{"formula": "Pt3Rh2OsNi2Co", "sg": "#107", "xc": "r2SCAN", "remark": "the magnetic order is undecided", "largest atomic moment [μB]": 2.22, "magnetisation [T]": 0.00, "size of the spin polarisation at Fermi level [%]": 0.00, "lead of parallel spins over the best other order [meV per magnetic atom]": -2}
{"formula": "SnAs", "sg": "#12", "case": "interstitial hydrogen atom", "xc": "a hydrogen-like model (on r2SCAN+rVV10's band mass)", "remark": "a hydrogen-like estimate", "defect's donor level, below the conduction-band bottom [eV]": 0.01, "defect's deepest level, from the nearer band edge [eV]": 0.01}
{"formula": "Sc4HfN3", "sg": "P63/mmc", "xc": "r2SCAN", "volume [Å³ per atom]": 14.4}
{"formula": "GaInI3", "sg": "#14", "xc": "r2SCAN+rVV10", "volume [Å³ per atom]": 38.5}
{"formula": "Zn2Ca2KC6Cl", "sg": "#156", "xc": "r2SCAN+rVV10", "mean surface energy of the equilibrium shape [J/m²]": 0.82, "share of the equilibrium shape on its main form of face [%]": 50, "flatness of the equilibrium shape": 3.55, "elongation of the equilibrium shape": 1, "sphericity of the equilibrium shape": 0.73, "formation energy of a 5 nm particle [eV per atom]": -0.338}
{"formula": "WO3", "sg": "#122", "measured": "WO3 (P21/c): smallest direct gap 3.5 eV (direct optical gap, photoelectrochemical)", "xc": "HSE06", "theoretical least direct gap [eV]": 4.60}
{"formula": "TaGaO4", "sg": "#109", "measured": "TaGaO4 (P2/c): band gap 4.61 eV (powder, diffuse reflectance)", "xc": "HSE06", "theoretical band gap [eV]": 4.03}
{"formula": "Be2CaN2", "sg": "#140", "xc": "r2SCAN", "density [g/cm³]": 2.73, "energy above competing phases [meV/atom]": -92, "cohesive energy [eV/atom]": 5.13}
{"formula": "BiB3O6", "sg": "C2", "case": "gap: HSE06", "xc": "the Bethe-Salpeter equation (on r2SCAN's bands, from HSE06's gap)", "photon energy of the first bright exciton (counted from HSE06's gap) [eV]": 4.99}
{"formula": "Ru8HgTl7O28", "sg": "#166", "case": "neutral oxygen vacancy", "xc": "r2SCAN", "change of the net moment by a vacancy [μB]": 0.04}
{"formula": "In2Zn2Se5", "sg": "#164", "case": "no spin", "xc": "r2SCAN+rVV10", "energy of formation [eV per atom]": -0.65}
{"formula": "Nb3K2Se6", "sg": "#193", "xc": "r2SCAN", "bulk modulus [GPa]": 51}
{"formula": "TaMo2O6", "sg": "P42/mnm", "xc": "r2SCAN", "energy of formation [eV per atom]": -2.38}
{"formula": "Ti3B8O6N8", "sg": "P-1", "xc": "r2SCAN", "energy of formation [eV per atom]": -2.02}
{"formula": "Co23OsPt8", "sg": "Amm2", "case": "(100) surface", "xc": "r2SCAN", "surface energy [J/m²]": 2.11}
{"formula": "Cu3FeCaBaAs4", "sg": "#65", "xc": "r2SCAN", "shear modulus [GPa]": 32, "Young's modulus [GPa]": 82}
{"formula": "Cu13La", "sg": "#226", "xc": "r2SCAN", "energy of formation [eV per atom]": -0.08}
{"formula": "Sr2AlNbO6", "sg": "Fm-3m", "case": "(311) surface, another cut", "xc": "r2SCAN", "remark": "may be polar", "surface energy [J/m²]": 2.37}
{"formula": "CoMg3", "sg": "#185", "xc": "r2SCAN", "density [g/cm³]": 2.86, "energy above competing phases [meV/atom]": 176, "cohesive energy [eV/atom]": 2.29, "states at Fermi level [per eV per atom]": 0.48}
{"formula": "PbZnIn4V6O24", "sg": "C2/m", "xc": "r2SCAN+U", "net moment [μB per atom]": 0.00}
{"formula": "RbCsSi2", "sg": "#15", "xc": "G₀W₀@r2SCAN", "theoretical band gap by G0W0 [eV]": 2.39}
{"formula": "La2HfRuO6", "sg": "P21/c", "case": "neutral O vacancy, O-rich", "xc": "r2SCAN", "defect formation energy [eV]": 5.37}
{"formula": "TiZn4Ge2SiN8", "sg": "#1", "xc": "a hybrid's calculation of manganese's light (HSE06 ΔSCF on r2SCAN+U's structure, scaled to measurement)", "energy of Mn²⁺'s emission [eV]": 2}
{"formula": "W2N3", "sg": "P63/mmc", "case": "(0001) surface", "xc": "RPBE", "adsorption energy of H by RPBE [eV]": -1.41}
{"formula": "calcite-type FeBO3", "measured": "volume 8.95 Å³/atom (diffraction)", "xc": "r2SCAN+U", "volume [Å³ per atom]": 9.0}
{"formula": "Ag3Pd", "sg": "#65", "xc": "r2SCAN", "bulk modulus [GPa]": 122}
{"formula": "SiC", "sg": "#173", "measured": "SiC (3C, F-43m): formation enthalpy -62.7 kJ/mol (298 K)", "xc": "r2SCAN", "energy of formation [eV per atom]": -0.21}
{"formula": "GaNaKRbCl6", "sg": "#4", "xc": "derived from HSE06, and from the study of self-trapping (r2SCAN, with the carrier's self-interaction removed), with any spin-orbit correction", "theoretical band gap, with any spin-orbit shift, less the depth of the self-trapped electron's level [eV]": 2.22}
{"formula": "VTiLa2NaKO8", "sg": "#99", "xc": "HSE06", "theoretical least direct gap [eV]": 3.22}
{"formula": "Rb2MgSnSe2S2", "sg": "P-421m", "xc": "r2SCAN+rVV10", "density [g/cm³]": 3.97, "energy above competing phases [meV/atom]": 27, "cohesive energy [eV/atom]": 3.51}
{"formula": "Cd3MgCa8As4Te6", "sg": "#164", "xc": "r2SCAN+rVV10", "density [g/cm³]": 4.70, "energy above competing phases [meV/atom]": 2, "cohesive energy [eV/atom]": 3.74}
{"formula": "Ti6ON", "sg": "#163", "xc": "r2SCAN", "density [g/cm³]": 4.84, "energy above competing phases [meV/atom]": 17, "cohesive energy [eV/atom]": 5.77, "states at Fermi level [per eV per atom]": 0.48}